revPBE+D3 gives LiCrGe2O6 (P21/c) a Cr spin magnetic moment m_s of 2.31 Bohr magnetons. Experiment gives it an ordered moment of 2.33 μB (monoclinic pyroxene, low-temperature, powder, for Cr, neutron diffraction).